compound & space group & system & expt. & method & remark & calculated band gap [eV] \\
\hline
ilmenite TiFeO3 & R-3 & +1.2% biaxial strain in the (0001) plane & - & LDA & - & 0.00 \\
thallium magnesium zinc hydride Tl$_{2}$MgZnH$_{6}$ & Fm$\bar{3}$m & +0.8% isotropic strain within the (110) plane & - & HSEsol & doubtful: the step to a band edge, which was taken from another method's bands, may not hold here & 1.43 \\
Zr$_{3}$GeO$_{8}$ & Pmmm & uniaxial strain ∥ [010]: +2% & - & LAK & - & 1.92 \\
zirconium oxide ZrO$_{2}$ & C2/m & - & ZrO2 (phase not stated): band gap 5.7 eV (approximate) & HSE03 & - & 5.69 \\
copper aluminum titanium oxide CuAlTi$_{2}$O$_{6}$ & R3 & - & - & GW (G0W0@PBE) & - & 1.89 \\
indium aluminum antimonide InAlSb$_{2}$ & F$\bar{4}$3m & - & - & PBEsol & - & 0.47 \\
copper scandium gallium oxide Cu$_{2}$ScGaO$_{4}$ & P$\bar{3}$m1 & - & - & r²SCAN0 & - & 3.27 \\
PtMgO2 & R-3m & - & - & PBEsol & - & 0.00 \\
HfTiSi2O8 & I-4m2 & - & - & HSEsol & - & 4.05 \\
lanthanum scandium aluminum oxide La$_{2}$ScAlO$_{6}$ & P4/mmm & - & - & HSE03 & - & 4.07 \\
ferroelectric NaNO$_{2}$ & - & uniaxial strain ∥ [001]: +1.6% & unstrained NaNO2 (Imm2): optical gap 3.14 eV (293.15 K, optical absorption edge) & PBEsol & - & 2.38 \\
InF3 & R-3c & - & band gap 8.2 eV & HSE06@PBE & - & 6.36 \\
mercury lead sulfide HgPbS$_{2}$ & P4/mmm & - & - & vdW-DF2 & - & 0.00 \\
Pd5Ge2Si3 & C2/m & at 6 GPa & - & PBEsol & - & 0.00 \\
cubic Cs$_{3}$Sb & - & uniaxial strain ∥ [110]: -2.4% & unstrained Cs3Sb (DO3, Fm-3m): band gap 1.6 eV & GLLB-SC & - & 2.45 \\
In$_{2}$PAs & P$\bar{4}$m2 & uniaxial strain ∥ [001]: -1% & - & GW (G0W0@PBE) & - & 0.57 \\